First-principles data

Au3Ag5 (Pm), +1% uniaxial strain along [100] | DFT (PBEsol) | lattice parameter a 6.924 Å | cell parameter along the b axis 2.840 Å | lattice parameter c 6.846 Å | ρ 13.96 g cm⁻³ | average nearest-neighbour interatomic distance 2.840 Å | shortest Au–neighbor distance in the first coordination shell 2.840 Å
4H-Ge (P63/mmc), +4.5% biaxial strain in the (0001) plane | DFT (r2SCAN) | volume 24.6 Å³/atom; vs experiment: unstrained Ge (Fd-3m): volume 22.63 Å³/atom (diffraction)
Ta6AlSnC4 (P-6m2) | DFT (r2SCAN) | DOS within ~0.4 eV of EF 0.325 states/eV per atom
orthorhombic GeSiO₄ (P2₁2₁2), biaxially strained by +1.2% in the (100) plane | GLLB-SC | computed band gap Eg 5.23 eV
hexagonal K₅LiSe₃ (P-62m), 1 GPa | DFT (PBE) | volumetric strain -6.912 %
rhombohedral Li₂Si (R-3m) | LAK | DOS within ~0.2 eV of EF 0.171 states/eV per atom
hexagonal MoRe₆Co (P-6m2), biaxially strained by +1% in the (11-20) plane | DFT (PBEsol) | volume 14.3 Å³/atom
orthorhombic Sn₂NF₄Br (Pmmm) | PET-MAD-S 1.6 (machine-learned potential) | volume 21.1 Å³/atom
trigonal AuCu₅I₆ (P3m1), biaxially strained by +2% in the (11-20) plane | DFT (PBEsol) | strain along the (11-20) plane normal -2.180 %
RuNiGe2 (P21/m), +2.4% biaxial strain in the (001) plane, other dimensions held | DFT (LDA) | DOS within ~0.2 eV of EF 0.437 states/eV per atom | E_strained − E_unstrained 19.69 meV per atom | half-trace of the in-plane stress tensor (compression negative) 9.026 GPa
triclinic HfZr₃S₈ (P1), -1.6% [100] uniaxial strain | DFT (PBE) | computed band gap Eg 0.66 eV
delta′-niobium nitride | DFT (PBEsol) | ρ 8.360 g cm⁻³ | average nearest-neighbour interatomic distance 2.219 Å | lattice parameter a 2.906 Å | lattice parameter c 5.808 Å | ⟨d⟩ from the Nb site to its 6 NNs 2.219 Å; vs experiment: a = 2.97, c = 5.55 Å (δ'); NbN (fcc, Fm-3m): density 8.4 g/cm³ (298 K)